PdNi7Si8 in Pm, no. 6 (ε_biax = +0.5% in the (010) plane) was studied in GGA-PBE, where its mean atomic volume equals 12.6 Å3/atom.
Y3Sc4N7 in R-3m, no. 166 (ordered, space group R-3m, 29% unlike pairs) was studied in PET-MAD-S 1.6 (machine-learned potential), where its mean atomic volume equals 12.7 Å3/atom.
Within r2SCAN meta-GGA, Hf2Rh in I4/mcm, no. 140 is found to have a mean atomic volume of 19.3 Å3/atom.
Within DFT-LDA, Pd4SiGe3 in Pm, no. 6 (under 10 GPa) is found to have a mean atomic volume of 14.4 Å3/atom.
Th2P2SeS in P2_1/m, no. 11 was studied in MACE-MPA-0 (machine-learned potential), where its mean atomic volume equals 22.1 Å3/atom.
B2 NiAl in Pm-3m, no. 221 (ε_biax = +1.5% in the (001) plane) was studied in EAM (force field), where its mean atomic volume equals 11.5 Å3/atom. Measurements on unstrained NiAl (Pm-3m) find a volume of 11.96 Å³/atom (diffraction).
Within GGA-PBEsol, In5P3As2 in Cm, no. 8 ([010] axis strained uniaxially by +1.2%) is found to have a mean atomic volume of 26.6 Å3/atom.
Ga2TeSe in P3m1, no. 156 (ε_biax = -0.8% in the (0001) plane) was studied in PBE+D3(BJ), where its mean atomic volume equals 26.8 Å3/atom.
rock-salt InN in Fm-3m, no. 225 was studied in DFT-LDA, where its mean atomic volume equals 12.1 Å3/atom. When InN (P63mc) is measured, the volume is 15.39 Å³/atom (diffraction).
Within GFN1-xTB (tight binding), fcc Cu (under 6 GPa) is found to have a mean atomic volume of 13.0 Å3/atom. When Cu (Fm-3m) at ambient pressure is measured, the volume is 11.81 Å³/atom (diffraction).
Within GGA-PBEsol, CdMgCl4 in I-4, no. 82 is found to have a mean atomic volume of 29.2 Å3/atom.
Within GGA-PBE, Sr3Bi4 in Fdd2, no. 43 is found to have a mean atomic volume of 38.3 Å3/atom.